Simulation summary

| formula | space group | case | method | remark | volume [Å³/atom] | lab value |
|---|---|---|---|---|---|---|
| Ti2SiO6 | P-31m | - | MACE-MPA-0 (machine-learned potential) | - | 9.5 | - |
| trigonal PtZr3Se8 | P-3m1, #164 | at 6 GPa | r2SCAN+D3(BJ) | - | 21.7 | - |
| cubic Pd2CsH | Fd-3m, #227 | - | mBEEF | - | 19.2 | - |
| zircon-type YAsO4 | I41/amd | - | DFT-PBEsol | - | 13.2 | volume 12.40 Å³/atom (diffraction) |
| TaNbP2 | Pmm2 | -1.5% biaxial strain in the (010) plane | DFT-PBEsol | - | 15.2 | - |
| orthorhombic Ge2SiC | Pmm2, #25 | - | optPBE-vdW | doubtful: the k-mesh, or the interpolation on it, may be too coarse | 16.6 | - |
| orthorhombic TaHfCo4Si4 | Cmmm, #65 | - | DFT-r2SCAN | - | 12.7 | - |
| NbWRu6Si4 | I4/mmm | -0.5% uniaxial strain along [001] | PET-OMAD-S (machine-learned potential) | - | 13.1 | - |
| monoclinic ordered Mg0.75Zn0.25O | C2/m, #12 | at 3 GPa | rigid-ion Morse (force field) | - | 9.3 | - |
| tetragonal GaIr2Zr | I4/mmm, #139 | - | DFT-r2SCAN | - | 15.8 | - |
| orthorhombic ordered Ge0.5Si2.5C | Pmm2, #25 | +3.6% uniaxial strain along [100] | DFT-r2SCAN | - | 15.2 | - |
| monoclinic Ag3As11 | Cm, #8 | +1% biaxial strain in the (001) plane | DFT-PBEsol | - | 24.4 | - |